DFT results

| Crystal | Symmetry | System | lab value | Theory | Remark | Result |
|---|---|---|---|---|---|---|
| Fe3Pb4 | C2/m | on the lattice of Fe3Sn4 | - | PBEsol | - | magnetic moment 0.00 μB per atom |
| monoclinic FeRuP₂ | P2₁/m | under biaxial strain of +1% in the (001) plane | - | PBEsol+SOC | - | magnetic moment 0.06 μB per atom |
| orthorhombic CuIn₂Sb | Amm2 | - | - | HSE06 | doubtful | density of states within about 0.2 eV of the Fermi level 0.249 states/eV per atom |
| tetragonal ZnAg₂SiTe₄ | I-4 | - | - | r2SCAN | - | hole mass (harmonic mean over directions) 0.237 m_e |
| hexagonal ReUB₃ | P6₃/mmc | under biaxial strain of +3.6% in the (0001) plane | unstrained ReUB3 (P63/mmc): volume 11.40 Å³/atom (diffraction) | LDA+SOC | - | volume 11.6 Å³ per atom |
| monoclinic PtIr₃Nb₄ | P2/m | - | - | PET-MAD-S 1.6 (machine-learned potential) | - | shear modulus (Hill average) 92.27 GPa; Young's modulus (Hill average) 244.9 GPa; Poisson's ratio (Hill average) 0.327; longitudinal speed of sound in a polycrystal 4.928 km/s; transverse speed of sound in a polycrystal 2.497 km/s; elastic Debye temperature 330.5 K |
| MoCoSi | P4/nmm | - | - | PBEsol | - | bulk modulus 256 GPa |
| orthorhombic NaHCl₂ | Pnnm | uniaxial [010] strain of +3% | - | r2SCAN | - | volume 20.7 Å³ per atom |
| tetragonal In₂Sc₂Al₃N₇ | I4/mmm | under biaxial strain of +0.75% in the (001) plane | - | r2SCAN | - | lattice constant a 3.158 Å; lattice constant c 30.14 Å; density 5.508 g/cm³; mean distance to the nearest neighbour 2.047 Å; shortest distance from N to its first shell of neighbours 1.900 Å; longest distance from N to its first shell of neighbours 2.402 Å |
| orthorhombic MgLi₂I₄ | Imma | - | - | PBEsol | - | volume 29.3 Å³ per atom |
| ZrNb2Ti3Ge2Si | Amm2 | - | - | rSCAN | - | density of states within about 0.2 eV of the Fermi level 0.313 states/eV per atom |
| tetragonal ZrCaLi₂As₄ | P4mm | under biaxial strain of +0.75% in the (110) plane | - | LDA | - | density of states within about 0.2 eV of the Fermi level 0.341 states/eV per atom |
| orthorhombic ZnCs₂Si | Cmcm | under biaxial strain of -1% in the (001) plane | - | HSEsol+SOC | - | calculated band gap 0.95 eV |
| cubic NiZr₃ | Pm-3n | - | - | PBEsol | - | density 7.353 g/cm³; mean distance to the nearest neighbour 2.736 Å; lattice constant a 5.315 Å; mean distance from the Zr site to its 14 nearest neighbours 3.088 Å |
| orthorhombic HfPbS₃ | Pnma | - | volume 23.40 Å³/atom (diffraction) | r2SCAN | - | volume 23.0 Å³ per atom |
| monoclinic BiSn₂Pd₈ | C2/m | uniaxial [100] strain of +0.8% | - | BEEF-vdW | - | density of states within about 0.4 eV of the Fermi level 0.448 states/eV per atom |
| orthorhombic Al₂PtEu | Cmcm | - | - | HSE12s | - | magnetic moment 1.81 μB per atom |
| tetragonal Ni₄Pt₄Fe | I4/mmm | uniaxial [100] strain of -2.4% | - | PBEsol | - | volume 12.5 Å³ per atom |
| orthorhombic WGeO₄ | Pnna | under biaxial strain of -1% in the (001) plane | - | PBEsol | doubtful: the cell may not be fully relaxed | hole mass (harmonic mean over directions) 2.787 m_e |
| cubic HgRbBr₃ | Pm-3m | - | - | LAK | - | density of states within about 0.2 eV of the Fermi level 0.143 states/eV per atom |
| hexagonal V₃CrC₂N₂ | P-6m2 | - | - | LDA | - | magnetic moment 0.00 μB per atom |
| Sr2RuPt3Si4 | P-4m2 | - | - | HSE06 | - | formation energy -0.97 eV per atom |
| orthorhombic Cu₃Ti₂ | Cmcm | - | - | EAM (force field) | doubtful: it relaxed to a cell whose proportions differ from the given one's by over 8% | lowest optical phonon at the zone centre (negative if imaginary) 13.96 cm⁻¹ |
| cubic NiCsF₃ | Pm-3m | - | - | r2SCAN | - | formation energy -2.55 eV per atom |